Simulation summary

| Crystal | Space group | Theory | PBEsol Reuss bulk modulus KR at 300 K [GPa] | experiment |
|---|---|---|---|---|
| YbTe | Fm-3m | PBEsol, Reuss's bound at 300 K | 42.6 | bulk modulus = 46 GPa (powder, high-pressure X-ray diffraction) |
| hafnium tin carbide MAX phase | P6₃/mmc | PBEsol, Reuss's bound at 300 K | 144.1 | bulk modulus = 169 GPa (MAX phase) |
| Pr₂MgGe₂ | P4/mbm | PBEsol, Reuss's bound at 300 K | 67.2 | - |
| SmCd₂ | P6/mmm | PBEsol, Reuss's bound at 300 K | 49 | - |
| Re₃As₇ | Im3̄m | PBEsol, Reuss's bound at 300 K | 171 | - |
| La3Se4 | I-43d | PBEsol, Reuss's bound at 300 K | 68.7 | - |
| ZnZrN2 | P63/mmc | PBEsol, Reuss's bound at 300 K | 159 | - |
| GaAl4 | Cmcm | PBEsol, Reuss's bound at 300 K | 69 | - |
| NaZr2TiN4 | Cmmm | PBEsol, Reuss's bound at 300 K | 214.3 | - |
| BaC₆ | R3̄m | PBEsol, Reuss's bound at 300 K | 104 | - |
| Ti₄C₃N | Pm3̄m | PBEsol, Reuss's bound at 300 K | 267.5 | - |
| Tl₂PbSb | P4/nmm | PBEsol, Reuss's bound at 300 K | 34.1 | - |